When ordered Na1.75Li0.25O [#215] is calculated with PET-OMAD-S (machine-learned potential), the highest zone-centre vibration of the computed cell is 373.9 cm⁻¹.
When antiperovskite La3AlN [Pm-3m] is calculated with PBEsol, the highest zone-centre vibration of the computed cell is 358.2 cm⁻¹, the Poisson's ratio (Hill average) is 0.238, the longitudinal speed of sound in a polycrystal is 4.697 km/s, the transverse speed of sound in a polycrystal is 2.753 km/s and the elastic Debye temperature is 309.1 K.
We ran PBE on ordered Ta0.25Nb0.75C [#221] and found that its highest zone-centre vibration of the computed cell is 585.7 cm⁻¹ and its energy of mixing from TaC and NbC in the Fm-3m structure is -2.326 meV/atom.
We ran PET-OMAD-S (machine-learned potential) on Li4Zn4P3N [#215] and found that its highest zone-centre vibration of the computed cell is 425.6 cm⁻¹.
When rock-salt LiCl [Fm-3m] is calculated with PBEsol, the highest zone-centre vibration of the computed cell is 257.5 cm⁻¹.
We ran PBEsol on Li8SO3 [#221] and found that its highest zone-centre vibration of the computed cell is 735.5 cm⁻¹.
When lithium metal (Li) [#229] is calculated with PBEsol, the highest zone-centre vibration of the computed cell is 337.1 cm⁻¹ and the Poisson's ratio (Hill average) is 0.365. Experiment gives it a Poisson's ratio of 0.359 (bcc).
We ran PET-OMAD-S (machine-learned potential) on NiPt3Al4 [#229] and found that its highest zone-centre vibration of the computed cell is 318.8 cm⁻¹ and its energy of mixing from NiAl and PtAl in the Pm-3m structure is 17.14 meV/atom.
When rock-salt yttrium monosulfide is calculated with PBEsol, the highest zone-centre vibration of the computed cell is 300.7 cm⁻¹, the Poisson's ratio (Hill average) is 0.303, the longitudinal speed of sound in a polycrystal is 5.819 km/s, the transverse speed of sound in a polycrystal is 3.094 km/s and the elastic Debye temperature is 377.2 K. Measurements on it find a Poisson's ratio of 0.284 (NaCl type, polycrystal), a longitudinal speed of sound of 5.794 km/s (single crystal, isotropic average of ultrasonic single-crystal elastic constants), a transverse speed of sound of 3.181 km/s (single crystal, isotropic average of ultrasonic single-crystal elastic constants) and a Debye temperature of 358 K (single crystal, calorimetric, low-temperature specific heat).
When ordered Mg2Sn0.75Ge0.25 [#221] is calculated with revPBE, the highest zone-centre vibration of the computed cell is 291.3 cm⁻¹ and the energy of mixing from Mg2Ge and Mg2Sn in the Fm-3m structure is 10.66 meV/atom.
We ran PET-OMAD-S (machine-learned potential) on Sr4Cl7F [#215] and found that its highest zone-centre vibration of the computed cell is 215.2 cm⁻¹.
We ran PBE on rock-salt YBi [Fm-3m] and found that its highest zone-centre vibration of the computed cell is 142.7 cm⁻¹.
We ran PBEsol on RbW [Pm-3m] and found that its highest zone-centre vibration of the computed cell is 135.7 cm⁻¹ and its density of states within about 0.4 eV of the Fermi level is 2.112 states/eV per atom.
When ordered PbTe0.25S0.75 [#221] is calculated with PBEsol (remark: doubtful), the highest zone-centre vibration of the computed cell is 125.4 cm⁻¹.
When potassium iodide (KI) [#225] is calculated with PBEsol, the highest zone-centre vibration of the computed cell is 107.7 cm⁻¹, the Poisson's ratio (Hill average) is 0.286, the longitudinal speed of sound in a polycrystal is 2.521 km/s, the transverse speed of sound in a polycrystal is 1.381 km/s and the elastic Debye temperature is 130.7 K. In the lab, it shows a Poisson's ratio of 0.3, a longitudinal speed of sound of 2.57 km/s (298 K), a transverse speed of sound of 1.382 km/s (rock salt, single crystal, 295 K, Hill average of single-crystal constants, ultrasonic pulse) and a Debye temperature of 132 K (rocksalt, calorimetric, low-temperature limit).
We ran PBEsol on B3 aluminum antimonide and found that its highest zone-centre vibration of the computed cell is 335.8 cm⁻¹.
We ran PBEsol on half-Heusler lithium zinc arsenide and found that its highest zone-centre vibration of the computed cell is 333.2 cm⁻¹.
When ordered NaBr0.75Cl0.25 [#221] is calculated with PBEsol (remark: doubtful), the highest zone-centre vibration of the computed cell is 160.8 cm⁻¹.
We ran MEAM (force field) on Li7Mg [P-6m2] and found that its highest zone-centre vibration of the computed cell is 259.7 cm⁻¹ and its energy of mixing from Mg and Li in the P63/mmc structure is -5.138 meV/atom.
We ran PBEsol on antifluorite sodium selenide and found that its highest zone-centre vibration of the computed cell is 227.1 cm⁻¹.
We ran LDA on Cu3AlRh2O6 [C2/m] and found that its highest zone-centre vibration of the computed cell is 718.5 cm⁻¹ and its energy of mixing from CuRhO2 and CuAlO2 in the R-3m structure is 0.329 meV/atom.
When fluorite-type purple gold is calculated with PBEsol, the highest zone-centre vibration of the computed cell is 303.0 cm⁻¹, the Poisson's ratio (Hill average) is 0.343, the longitudinal speed of sound in a polycrystal is 4.677 km/s, the transverse speed of sound in a polycrystal is 2.284 km/s and the elastic Debye temperature is 291.4 K. In the lab, AuAl2 (Fm-3m) shows a Debye temperature of 297 K (CaF2 type, calorimetric, from 1.4-4.2 K heat capacity, low-temperature calorimetry).
When ordered Sn0.25Si0.75O2 [#71] is calculated with rigid-ion Morse (force field), the highest zone-centre vibration of the computed cell is 1051 cm⁻¹.
We ran PBEsol on rock-salt hafnium mononitride [#225] and found that its highest zone-centre vibration of the computed cell is 518.3 cm⁻¹, its Poisson's ratio (Hill average) is 0.254, its longitudinal speed of sound in a polycrystal is 6.089 km/s, its transverse speed of sound in a polycrystal is 3.498 km/s and its elastic Debye temperature is 514.5 K. Measurements on HfN (Fm-3m) find a Poisson's ratio of 0.28 (sound velocity) and a Debye temperature of 421 K (calorimetric).